{"formula": "SrY", "sg": "Cmmm", "xc": "PBEsol", "maximum zone-centre vibrational frequency of the computational cell [cm^-1]": 115.4}
{"formula": "FeTi2S4", "sg": "C2/m", "case": "+3% biaxial strain in the (001) plane", "xc": "PBEsol", "distance from S to its farthest first-shell neighbor [Å]": 2.480, "out-of-plane strain normal to (001) [%]": -1.750}
{"formula": "chalcopyrite magnesium silicon nitride", "case": "uniaxial strain ε = +1% along [001]", "xc": "SCAN", "computed Eg [eV]": 4.0, "experiment": "unstrained MgSiN2 (Pna21): band gap 5.6 eV (X-ray emission and absorption)"}
{"formula": "Ge5Sn3", "sg": "Pm", "xc": "RPBE", "V/N [Å3/atom]": 30}
{"formula": "AlCu3In2O6", "sg": "C2/m", "case": "at a pressure of 12 GPa", "xc": "SevenNet-0 (machine-learned potential)", "V/N [Å3/atom]": 12}
{"formula": "CdHgTe2", "sg": "P-4m2", "case": "at a pressure of 4 GPa", "xc": "r2SCAN", "remark": "without LO-TO splitting", "ω_max(Γ) [cm^-1]": 168}
{"formula": "AlB5N6", "sg": "P-62m", "xc": "HSE06@PBE", "computed lowest direct bandgap [eV]": 5.230}
{"formula": "HfTiN", "sg": "Cmmm", "case": "-3% biaxial strain in the (010) plane", "xc": "PBE", "V/N [Å3/atom]": 13}
{"formula": "GeO4Si", "sg": "I-4", "xc": "PET-MAD-S 1.6 (machine-learned potential)", "remark": "without LO-TO splitting", "ω_max(Γ) [cm^-1]": 1011}
{"formula": "CaCd2O4Zn", "sg": "P3m1", "xc": "PBEsol", "computed lowest direct bandgap [eV]": 0.411}
{"formula": "nickel trialuminide", "sg": "R-3m", "case": "uniaxial strain ε = -0.75% along [0001]", "xc": "PBE", "V/N [Å3/atom]": 15}
{"formula": "P4Sr3", "sg": "Fdd2", "xc": "PET-OMAD-S+D3(BJ) (machine-learned potential)", "V/N [Å3/atom]": 24, "experiment": "volume 25.90 Å³/atom (diffraction)"}